First-principles data

## Al2ZnTe4 (space group P-42m, tetragonal), Al-site Ga, substitution level 1/8
vdW-DF-cx results
theoretical maximum gap around the Fermi energy: 1.262 eV
theoretical occupied-unoccupied gap: 1.262 eV

## Ge2SSe (space group P3m1)
HISS results
theoretical maximum gap around the Fermi energy: 0.552 eV
theoretical occupied-unoccupied gap: 0.552 eV
lab value: Ge2SSe (alloy, Pnma): band gap 1.28 eV (optical absorption)

## ordered Ga0.8Al0.2As0.4Sb0.6 (space group Cm, monoclinic), Sb-site Se (site 3 of 3), substitution level 1/9
DFT-HSE06 results
theoretical maximum gap around the Fermi energy: 0.838 eV
theoretical occupied-unoccupied gap: 0.000 eV

## MgGeP2 (space group I-42d, tetragonal), P-site Sn, substitution level 1/16
DFT-HSE06 results
theoretical maximum gap around the Fermi energy: 0.878 eV
theoretical occupied-unoccupied gap: 0.878 eV
net spin magnetisation per cell: 1 μB
largest single-site spin moment (m_max): 0.323 μB
lab value: undoped MgGeP2 (sphalerite, F-43m): band gap 2.0 eV